DFT results

Compound, Space group, Case, Theory, Result, experiment
DySe, Fm-3m, -, "r2SCAN, from the optical spectrum", plasma energy of the free electrons 6.68 eV, -
CuSi2P3, Cc, (010) surface, r2SCAN, surface energy 0.9 J/m², -
Ba3TiS5, I4/mcm, -, HSE06, theoretical band gap 2.2 eV, -
rhombohedral magnesium cadmium oxide MgCdO2, No. 166, -, HSEsol, theoretical band gap 3.0 eV, -
Sc2Ti2N3, R-3m, (10-17) surface, r2SCAN, surface energy 1.5 J/m², -
monoclinic Ag2CdSiTe3S, No. 8, "gap: own, wavelength: 589, thickness: 500", "r2SCAN with independent particles and HSEsol's gap, at long wavelengths", long-wave refractive index by independent particles 2.841; long-wave birefringence by independent particles 0.135, -
cubic barium tungsten oxide Ba3WO6, No. 225, -, r2SCANh, volume 17 Å³ per atom, -
hexagonal iron indium germanide Fe3InGe2, No. 191, -, r2SCAN, formation energy 0.0 eV per atom, -
Rh2ZrSi, Pnma, (001) surface, r2SCAN, surface energy 2.1 J/m², -
tetragonal Ag2MgGeS4, No. 82, -, r2SCAN+rVV10, bulk modulus 64 GPa, -
urea (CH4ON2), -, -, r2SCAN, formation energy -0.5 eV per atom, "formation enthalpy = -333.4 kJ/mol (298.15 K, oxygen-bomb combustion calorimetry)"
Mn3Fe13, Amm2, (010) surface, r2SCAN, surface energy 2.2 J/m², -
orthorhombic Mg2SnGeN4, No. 31, (210) slab, r2SCAN, surface energy 1.7 J/m², -
monoclinic zinc zirconium niobium oxide ZnZrNb2O8, No. 15, -, HSE06, theoretical least direct gap 5.27 eV; theoretical band gap with spin-orbit coupling 5.23 eV; density 5.64 g/cm³; energy above competing phases 5 meV/atom, -
cubic V3Fe intermetallic, No. 223, "(321) slab, NSP calculation", PBEsol, work function 4.0 eV, -
hexagonal tungsten gallium carbide W2GaC, No. 194, -, r2SCAN, root-mean-square Fermi velocity 6.07 10⁵ m/s; plasma frequency along a 6.61 eV; plasma frequency along b 6.61 eV; plasma frequency along c 4.34 eV, -
monoclinic calcium magnesium fluoride CaMg2F6, No. 12, -, Boltzmann equation in r2SCAN, "share of the lattice thermal conductivity that is tunnelling between modes at 300 K by the Boltzmann equation in r2SCAN 11.00 %; ratio of the best direction's lattice thermal conductivity to the worst's at 300 K by the Boltzmann equation in r2SCAN 1.59; lattice thermal conductivity in its worst direction at 300 K by the Boltzmann equation in r2SCAN 4.12 W/(m K); mean width of the phonons, as a share of their frequency, at 300 K by the Boltzmann equation in r2SCAN 3.60 %; mean lattice thermal conductivity in r2SCAN at 300 K 5.2 W/(m K)", -
monoclinic mercury beryllium selenide HgBe2Se3, No. 9, -, HSE06, volume 20 Å³ per atom, -
tetragonal lithium barium tin telluride Li2BaSnTe4, No. 121, -, LDA, bulk modulus 30 GPa, -
tetragonal CuAg intermetallic, No. 123, -, r2SCAN, density 9.88 g/cm³; energy above competing phases 123 meV/atom; cohesive energy 3.26 eV/atom; states at Fermi level 0.27 per eV per atom, CuAg (amorphous): density = 9.75 g/cm³ (metallic glass)
Sr5Bi3, P63/mcm, -, r2SCAN+rVV10, theoretical band gap 0.0 eV, -
KInO2, R-3m, -, "r2SCAN with independent particles and HSE06's gap, at 589 nm", "birefringence at 589 nm, if that lies below the direct gap 0.075; refractive index at 589 nm, if that lies below the direct gap 1.89", -
orthorhombic ZnSiAsP, No. 24, -, r2SCAN, density 4.11 g/cm³; energy above competing phases 8 meV/atom, -
rhombohedral barium strontium oxide BaSr4O5, No. 166, -, r2SCAN, shear modulus 54 GPa; Young's modulus 134 GPa, -
Mg2SeS, Pna21, (100) surface, r2SCAN, surface energy 0.6 J/m², -
cubic potassium sodium antimonide KNa2Sb, No. 225, -, r2SCAN+rVV10, net magnetic moment 0.0 μB per atom, -
tetragonal Zn5TeSe4, No. 119, -, G₀W₀@r2SCAN (with r2SCAN's spin-orbit coupling added), theoretical least direct gap by G0W0 with spin-orbit coupling 2.16 eV; theoretical excess of the least direct gap over the band gap by G0W0 with spin-orbit coupling 0.00 eV, -
tetragonal TlSe, No. 140, -, r2SCAN+rVV10, volume 28 Å³ per atom, volume = 28.02 Å³/atom (diffraction)
tetragonal copper cadmium selenide CuCd4Se5, No. 82, -, r2SCAN with the coupling to phonons, Sommerfeld coefficient γ in r2SCAN 15.29 mJ/(mol K²), -
monoclinic BeSnAsP, No. 9, -, "r2SCAN, on the structure from r2SCANh, of the electrons alone, at long wavelengths", refractive index in r2SCAN 3.246; birefringence in r2SCAN 0.124, -
cubic copper chromium oxide Cu6CrO8, No. 225, -, r2SCAN+U, largest atomic moment 2.11 μB; magnetisation 0.00 T; lead of parallel spins over the best other order -34 meV per magnetic atom, -
monoclinic CuIn2AsTe2, No. 9, -, HSE06, net magnetic moment 0.0 μB per atom, -